## orthorhombic In2AlAs3 (space group Cmc21, #36)
optB88-vdW results
remark: doubtful: it includes the strain energy of another functional's geometry
ΔE_f: -0.32 eV/atom

## rhombohedral AlBiS2 (space group R-3m, #166)
mBEEF results
remark: doubtful: it includes the strain energy of another functional's geometry
ΔE_f: -0.82 eV/atom

## orthorhombic BaAu2SiSe4 (space group I222, #23)
r²SCAN results
ΔE_f: -0.87 eV/atom

## monoclinic Nb2WSi3Ge3 (space group C2, #5)
mBEEF results
ΔE_f: -0.26 eV/atom

## rhombohedral Li2HfCl6 (space group R-3, #148)
vdW-DF2 results
remark: doubtful: it includes the strain energy of another functional's geometry
ΔE_f: -2.13 eV/atom

## tetragonal ordered Hf0.2Ti0.8C (space group I4/m, #87)
DFT-LDA results
remark: doubtful: it includes the strain energy of another functional's geometry
ΔE_f: -0.89 eV/atom

## KZrSe2F (space group P21/m)
r²SCAN results
ΔE_f: -2.25 eV/atom

## tetragonal RuCuAl3 (space group I4mm, #107)
DFT-LDA results
remark: doubtful: it includes the strain energy of another functional's geometry
ΔE_f: -0.43 eV/atom

## orthorhombic Ag2SeO4 (space group Fddd, #70)
rMS-RPBEl results
remark: doubtful: it includes the strain energy of another functional's geometry
ΔE_f: -0.27 eV/atom
experiment: formation enthalpy -420.5 kJ/mol (compiled standard enthalpy of formation)

## Ti3Ir2CuGaAl2 (space group Amm2)
PET-MAD-S 1.6 (machine-learned potential) results
ΔE_f: -0.76 eV/atom

## monoclinic Ag5F3Br2 (space group C2/m, #12)
r²SCAN results
ΔE_f: -0.92 eV/atom

## tetragonal MgY2Sc (space group P4mm, #99)
PET-OMat-S (machine-learned potential) results
ΔE_f: 0.00 eV/atom

## monoclinic VPdTe4 (space group Cm, #8), two-dimensional crystal, 1L nanosheet
rVV10 results
ΔE_f: -0.09 eV/atom

## monoclinic Zr5TiPt4Ni2 (space group Pm, #6)
BEEF-vdW results
remark: doubtful: it includes the strain energy of another functional's geometry
ΔE_f: -0.79 eV/atom

## Fe3As (space group Pm-3m)
GGA-PBEsol results
ΔE_f: -0.01 eV/atom

## HfPd4Zn5 (space group P4/mmm)
r2SCAN+SOC results
remark: doubtful: it includes the strain energy of another functional's geometry
ΔE_f: -0.50 eV/atom

## HfSiGe5C7 (space group Cm)
PET-OMAD-S (machine-learned potential) results
ΔE_f: 0.27 eV/atom

## trigonal Hf2Pd3In (space group P-3m1, #164)
BEEF-vdW results
remark: doubtful: it includes the strain energy of another functional's geometry
ΔE_f: -0.61 eV/atom

## monoclinic Hg2Mg7ZnSe2Te8 (space group Cm, #8)
PET-OMat-S (machine-learned potential) results
ΔE_f: -0.74 eV/atom

## Li6TaNbO8 (space group P-1)
BLYP results
remark: doubtful: it includes the strain energy of another functional's geometry
ΔE_f: -2.70 eV/atom

## NaTl2BiI6 (space group R3)
GGA-PBEsol results
ΔE_f: -0.83 eV/atom

## CrRu5 (space group Cm)
PET-OMat-S (machine-learned potential) results
ΔE_f: 0.02 eV/atom

## cubic Ca3InO (space group Pm-3m, #221)
mBEEF results
ΔE_f: -1.51 eV/atom

## α-TcCl3
MACE-MPA-0+D3(BJ) (machine-learned potential) results
ΔE_f: -0.89 eV/atom

## SnGeSe4 (space group P1)
PET-OMat-S+D3(BJ) (machine-learned potential) results
ΔE_f: -0.23 eV/atom

## Sc3Ir2Zn (space group P4/mmm)
PET-OMAD-S (machine-learned potential) results
ΔE_f: -0.82 eV/atom

## Zr3Ta3Ir2 (space group R32)
BEEF-vdW results
ΔE_f: -0.40 eV/atom

## monoclinic Hf4ZrSTe9 (space group Cm, #8)
rVV10 results
ΔE_f: -0.86 eV/atom

## Zr2ZnO (space group Cmcm)
MACE-MPA-0 (machine-learned potential) results
ΔE_f: -1.41 eV/atom

## cubic BaSrSnBiO6 (space group F-43m, #216)
MACE-MPA-0 (machine-learned potential) results
ΔE_f: -2.11 eV/atom

## monoclinic Pb4CdSe2STe2 (space group Cm, #8)
r²SCAN results
ΔE_f: -0.58 eV/atom

## orthorhombic Pb3S2Se (space group Immm, #71)
SevenNet-0 (machine-learned potential) results
ΔE_f: -0.55 eV/atom